benitoite-type BaZrSi3O9: theory against experiment

### Lattice constant a
| source | value | notes |
|---|---|---|
| DFT-PBE | 6.847 Å | calculated |
| lab | 6.755 Å | benitoite structure, X-ray powder diffraction |

### Static dielectric constant
| source | value | notes |
|---|---|---|
| DFT (r2SCAN) | 8.89 | calculated |
| lab | 7.68 | polycrystal, microwave resonance |

### Density
| source | value | notes |
|---|---|---|
| DFT-PBE | 3.676 g/cm³ | calculated |
| r2SCAN+rVV10 | 3.82 g/cm³ | calculated |
| DFT (r2SCAN) | 3.78 g/cm³ | calculated |
| lab | 3.82 g/cm³ | bazirite, given as specific gravity |
| lab | 3.85 g/cm³ | bazirite, synthetic |